Simulation summary

According to DFT (PBEsol), TiSn2SiO8 (P3m1) has an average volume per atom of 24 Å^3/atom.

According to PBE+D3(BJ), hexagonal BP (No. 194) has a density of 2.262 g cm⁻³, a mean nearest-neighbor separation of 1.846 Å, a lattice parameter along the a axis of 3.197 Å, a length of lattice vector c of 6.931 Å and a minimum nearest-neighbour distance for B of 1.846 Å. When BP (F-43m) is measured, the density is 2.9 g/cm³.

At the PET-MAD-S 1.6 (machine-learned potential) level, trigonal Bi$_{2}$Se (No. 164) (+3% biaxial strain in the (10-10) plane) shows an energy difference ΔE with respect to the unstrained lattice of 9.478 meV per atom and a mean in-plane stress σ$_{∥}$ (positive = tensile) of 1.524 GPa.

At the TPSS level, cubic SiSn (No. 221) shows an average electron speed at the Fermi level of 13.70 10⁵ m/s.

At the SevenNet-l3i5 (machine-learned potential) level, Pd3GaBiS2 (R-3m) (+1.5% biaxial strain in the (10-10) plane) shows an average volume per atom of 19 Å^3/atom.

According to PBEsol+D3, monoclinic InGaAlAs$_{3}$ (No. 8) (+1% uniaxial strain along [001], other dimensions held) has an orientationally averaged effective hole mass (harmonic average) of 0.101 m_e.

According to GFN1-xTB (tight binding), willemite-II Si$_{3}$N$_{4}$ (No. 220) (+2.4% biaxial strain in the (111) plane) has an energy difference ΔE with respect to the unstrained lattice of 15.80 meV per atom and a mean in-plane stress σ$_{∥}$ (positive = tensile) of 9.878 GPa.

According to DFT (PBEsol), an ultrathin sheet of WTe$_{2}$ has an orientationally averaged effective hole mass (harmonic average) of 0.419 m_e.

According to vdW-DF-C09, Nb6PtAl (P-4m2) has a calculated bandgap of 0.0 eV.

According to DFT-LDA, Sn2GeSi (R3m) (-1% uniaxial strain along [0001]) has an average volume per atom of 27 Å^3/atom.

At the LAK level, monoclinic SnSi$_{5}$C$_{3}$Ge$_{3}$ (No. 8) shows a near-Fermi-level density of states (DOS, window half-width ≈ 0.4 eV) of 0.191 states/eV per atom.

According to DFT (PBEsol), rhombohedral CdZn$_{4}$S$_{5}$ (No. 160) (-1.2% biaxial strain in the (10-10) plane) has an electron effective mass m* of 0.16 m_e.

According to rev-vdW-DF2, PHF2 (P212121) (-0.75% biaxial strain in the (001) plane) has an average volume per atom of 13 Å^3/atom.

According to CHGNet 0.3.0 (machine-learned potential), rhombohedral NaSbTe$_{2}$ (No. 166) (+3.6% uniaxial strain along [0001]) has a minimum optical phonon frequency ω$_{min}$ at the Γ point (imaginary modes negative) of 39.30 cm-1.

According to DFT-LDA, Zn2SnGeO6 (R3) (+2% uniaxial strain along [0001]) has an energy difference ΔE with respect to the unstrained lattice of 2.569 meV per atom and a stress along the uniaxial loading direction (positive for tension) of 4.049 GPa.

At the r2SCAN meta-GGA level, WMoN2 (Imm2) (-1.6% biaxial strain in the (010) plane) shows an average volume per atom of 10 Å^3/atom.

According to r2SCAN+D3(BJ), trigonal Ge$_{4}$Si$_{5}$C$_{3}$ (No. 156) has a heat of formation of 0.7 eV/atom.

At the DFT (PBEsol) level, tetragonal Ni$_{6}$GeSi (No. 123) (+1% biaxial strain in the (001) plane) shows an energy difference ΔE with respect to the unstrained lattice of 1.987 meV per atom and a mean in-plane stress σ$_{∥}$ (positive = tensile) of 3.017 GPa.

At the DFT (PBEsol) level, cubic SrZrO$_{3}$ shows a K$_{0}$ of 165 GPa. Experimentally, SrZrO3 (Pnma) has a bulk modulus of 157 GPa (powder, quoted from McKnight et al. and Knight and Bull).

At the PET-MAD-S 1.6 (machine-learned potential) level, Mg2Cd3STe4 (Cm) shows a K$_{0}$ of 40 GPa.

According to DFT (PBEsol), SnSi4Ge5 (Imm2) (+2% biaxial strain in the (001) plane) (remark: doubtful: the gap is so narrow that the bands may be crossed or inverted) has a calculated bandgap of 0.1 eV.

At the MEAM (force field) level, Co5Pd3 (C2/m) shows an average volume per atom of 13 Å^3/atom.

At the PBE+D3(BJ) level, alpha-SnO (+0.8% biaxial strain in the (001) plane) shows a minimum optical phonon frequency ω$_{min}$ at the Γ point (imaginary modes negative) of 109.6 cm-1.

According to DFT (PBE), α-Ga2O3 (R-3c) (remark: doubtful: it includes the strain energy of another functional's geometry) has an energy relative to the C2/m phase of -23.44 meV per atom.

At the SevenNet-0 (machine-learned potential) level, Y3ScCu4 (Im-3m) shows an average volume per atom of 20 Å^3/atom.

At the AM05 level, monoclinic InAlSb$_{2}$ (No. 8) (remark: doubtful) shows an average electron speed at the Fermi level of 8.999 10⁵ m/s.

At the r2SCAN meta-GGA level, orthorhombic Pb$_{3}$ZrTi$_{2}$O$_{9}$ (No. 65) shows an electron effective mass m* of 0.75 m_e.

At the DFT (PBEsol) level, CuNi3 (Pm-3m) shows a minimum optical phonon frequency ω$_{min}$ at the Γ point (imaginary modes negative) of 206.5 cm-1.

According to CHGNet 0.3.0 (machine-learned potential), orthorhombic WPt (No. 51) (-1% biaxial strain in the (100) plane) has an energy difference ΔE with respect to the unstrained lattice of 3.419 meV per atom and a mean in-plane stress σ$_{∥}$ (positive = tensile) of -3.444 GPa.

According to MACE-MPA-0 (machine-learned potential), TiW2 (Cmmm) (-0.75% biaxial strain in the (001) plane) has an energy difference ΔE with respect to the unstrained lattice of 2.177 meV per atom and a mean in-plane stress σ$_{∥}$ (positive = tensile) of -2.938 GPa.

According to DFT-LDA, trigonal Ge$_{2}$Al$_{2}$Te$_{5}$ (No. 164) (remark: doubtful) has a near-Fermi-level density of states (DOS, window half-width ≈ 0.2 eV) of 0.142 states/eV per atom.

According to r2SCAN meta-GGA, tetragonal MnNb$_{2}$O$_{6}$ (No. 136) has a largest on-site spin moment of 4.375 Bohr magnetons.